crystal & space group & case & method & result & experiment \\
\hline
Ta-Nb-Co-Mo compound TaNbCo$_{4}$Mo$_{2}$ & P$\bar{4}$m2 & +1.5% biaxial strain in the (001) plane, other dimensions held & OFR2 & electronic density of states near the Fermi level (within about 0.2 eV) 1.391 states/eV per atom & - \\
Au-Pt compound Au$_{4}$Pt$_{3}$ & Imm2 & - & PET-OMat-S (machine-learned potential) & bulk elastic modulus 175 GPa & - \\
YSc₄BN₆ & No. 10 & - & r²SCAN & density 4.418 g cm⁻³; average nearest-neighbor distance ⟨d$_{NN}$⟩ 2.118 angstrom; lattice constant a 5.605 angstrom; unit-cell parameter b 3.082 angstrom; c 7.929 angstrom; lattice parameter β (conventional cell) 93.97 degrees & - \\
MgCo$_{2}$Ge (magnesium cobalt germanide) & P4/mmm & - & MACE-MPA-0 (machine-learned potential) & bulk elastic modulus 142 GPa & - \\
Ag2In2SnSb & R3m & - & DFT-LDA & enthalpy of formation 0.04 eV per atom & - \\
USb$_{2}$ (uranium antimonide) & P4/nmm & - & r²SCAN & average volume per atom 27.5 Å^3/atom & volume 26.59 Å³/atom (diffraction) \\
Mn$_{2}$CoSi$_{3}$ (manganese cobalt silicide) & Cmmm & +4.5% uniaxial strain along [100], other dimensions held & r²SCAN & electronic density of states near the Fermi level (within about 0.4 eV) 0.414 states/eV per atom; maximum spin magnetic moment on a single atom 2.332 μ_B; uniaxial tensile stress (negative in compression) 11.90 GPa & - \\
ordered Ge$_{0.3}$Si$_{0.7}$ & Cm & - & HSE & theoretical E$_{g}$^dir 1.530 eV & - \\